First-principles data

- B3 In1 N1 P3 in Pm, #6, in the GaB3NP3 lattice: BEEF-vdW near-Fermi-level density of states (DOS, window half-width ≈ 0.2 eV) 0.160 states/eV per atom
- Al1 Mn3 Ta2 in P4/mmm, #123: optB86b-vdW atomic volume 13.6 A^3/atom
- Hf1 In6 Zr1 in P4/nmm, #129: DFT (r2SCAN) E_form -0.24 eV/atom
- Nb3Cr5C4 in P4mm, spins ferromagnetic: optPBE-vdW (remark: doubtful: it includes the strain energy of another functional's geometry) E_form -0.28 eV/atom
- AuMg5Ga4 in R-3m: SG4 calculated energy band gap 0.00 eV
- C1 F3 I1 in Cmc21, #36, biaxially strained by +1.5% in the (010) plane, cell otherwise fixed: rev-vdW-DF2 strain energy Es 0.244 meV/atom, average in-plane stress (tensile positive) 0.166 GPa
- Ge1 La4 Si3 in Pmm2, #25, (001)-plane biaxial strain: +0.75%: hybrid DFT (HSE06) near-Fermi-level density of states (DOS, window half-width ≈ 0.2 eV) 0.664 states/eV per atom, strain energy Es 1.421 meV/atom, average in-plane stress (tensile positive) 1.206 GPa
- Hf1 La2 Sn2 in Immm, #71: SevenNet-l3i5 (machine-learned potential) (remark: without LO-TO splitting) ω_max(Γ) 141 cm-1
- Tl2AgRhCl6 in Fm-3m: OFR2 atomic volume 23.9 A^3/atom
- Fe3 Ni1 Zr2 in R-3m, #166: BEEF-vdW (remark: not the ground state) net spin moment 0.66 μ_B/atom
- beta-MoGe2 in I4/mmm, #139, +1.6% uniaxial strain parallel to [110]: MACE-MPA-0 (machine-learned potential) atomic volume 15.9 A^3/atom [expt.: unstrained MoGe2 (Pnma): volume = 15.65 Å³/atom (diffraction)]
- LaCuV2O7Cl in P4/mmm: PBEsol+DMFT largest lasting magnetic moment of any d shell in the paramagnetic regime 0.826 Bohr magnetons, instantaneous d-shell moment (maximum over sites) 0.934 Bohr magnetons